DFT results

DFT-PBEsol gives Sr3Ru2S7 (I4/mmm) a volume per atom of 20.7 Å³/atom. MS-B86bl predicts that the potassium calcium hydride K2CaH4 (I4/mmm) has a volume per atom of 21.1 Å³/atom. DFT-PBEsol gives the molybdenum chromium germanide MoCr2Ge (Ama2) a volume per atom of 12.8 Å³/atom. DFT-r2SCAN predicts that CdHgGe2P3As (P1) has a volume per atom of 23.1 Å³/atom. DFT-HSE06 predicts that C4H7BrINTe2 (Cc) has a volume per atom of 18.5 Å³/atom. As measured, C8H18N4O6 (P21/c) has a volume of 8.67 Å³/atom (100 K, diffraction). r2SCAN+rVV10 predicts that C8H18N4O6 (P21/c) has a volume per atom of 8.0 Å³/atom. DFT-r2SCAN gives V15Fe intermetallic (Cmmm) (at 8 GPa) a volume per atom of 12.5 Å³/atom. MACE-MPA-0 (machine-learned potential) predicts that V5MnNi4 intermetallic (P4/mmm) has a volume per atom of 12.1 Å³/atom. SCAN gives the tin lead silicide Sn5Pb3Si2 (Imm2) (-1.5% biaxial strain in the (010) plane) a volume per atom of 32.8 Å³/atom. BEEF-vdW gives Li3Ga intermetallic (Fm-3m) a volume per atom of 15.9 Å³/atom. SevenNet-l3i5 (machine-learned potential) predicts that PtNi2In intermetallic (I-4m2) has a volume per atom of 14.6 Å³/atom. MS-PBEl gives HfPdAgAl intermetallic (F-43m) a volume per atom of 16.8 Å³/atom. r2SCAN+D3(BJ) predicts that the hafnium zirconium titanium selenide Hf2ZrTiSe8 (P2) has a volume per atom of 24.4 Å³/atom. Measurements on La2NiO4 (I4/mmm) find a volume of 13.61 Å³/atom (diffraction). MACE-MPA-0 (machine-learned potential) predicts that La2NiO4 (I4/mmm) (remark: not the ground state) has a volume per atom of 13.6 Å³/atom. DFT-r2SCAN predicts that P3Cl14Br (I4/m) (-1% uniaxial strain along [110]) has a volume per atom of 26.4 Å³/atom. MACE-MPA-0 (machine-learned potential) gives the neptunium silicide NpSi2 (C2/c) (+4.5% biaxial strain in the (001) plane) a volume per atom of 19.3 Å³/atom. DFT-PBEsol predicts that TiNbCo5Pt intermetallic (Pmm2) has a volume per atom of 11.9 Å³/atom. DFT-r2SCAN gives SnBi2Se2Te2 (Imm2) a volume per atom of 33.0 Å³/atom. PET-OMat-S (machine-learned potential) predicts that AgCo4Ni3 (P3m1) has a volume per atom of 11.7 Å³/atom. DFT-r2SCAN gives CuRuTi2 intermetallic (P4/mmm) a volume per atom of 14.4 Å³/atom. PET-OMat-S (machine-learned potential) gives PbCd3SeTe3 (Pmm2) (+1% biaxial strain in the (001) plane) a volume per atom of 37.7 Å³/atom. HSE03 predicts that Mg2SnGeP4 (I-4) has a volume per atom of 23.5 Å³/atom. vdW-DF3-opt1 predicts that Y2TaN3O (Immm) (at 15 GPa) has a volume per atom of 12.6 Å³/atom. MS-PBEl predicts that Cr3Co intermetallic (Pm-3n) has a volume per atom of 11.0 Å³/atom.